Calculated properties

Within HSE06 hybrid DFT, LaBiAl2O6 (Imm2) (remark: doubtful: the result may owe much to the strain of another method's geometry) is found to have a calculated lowest direct band-gap energy E_dir of 4.925 eV.
Within mBJ, TlCdRhCl₆ (P312) is found to have a calculated lowest direct band-gap energy E_dir of 2.780 eV.
Within HSE06 hybrid DFT, Ba₂LuO₃Br (P4/nmm) is found to have a calculated lowest direct band-gap energy E_dir of 4.880 eV and a harmonic average of the effective mass of holes over crystal directions of 1.349 mₑ.
Within GW (G₀W₀@r²SCAN), KSeO₂F (P2₁/m) (+1.6% uniaxial strain along [100]) is found to have a calculated lowest direct band-gap energy E_dir of 7.164 eV.
TlInCd₂F₄Cl₂ (I4mm) was studied in r2SCAN meta-GGA, where its calculated lowest direct band-gap energy E_dir equals 2.717 eV.
Within r²SCAN+D3(BJ)+SOC, InGa2Al3Sb6 (P3m1) (at 2 GPa) is found to have a calculated lowest direct band-gap energy E_dir of 0.344 eV.
NaAsS₂ (C2/c) was studied in HSE06 hybrid DFT, where its calculated lowest direct band-gap energy E_dir equals 1.959 eV. Experimentally, NaAsS2 (P21/c) has a band gap of 2.23 eV.
Within HISS, AlB₅P₅As (Pm) (-1% uniaxial strain along [010]) (remark: doubtful) is found to have a calculated lowest direct band-gap energy E_dir of 0.714 eV.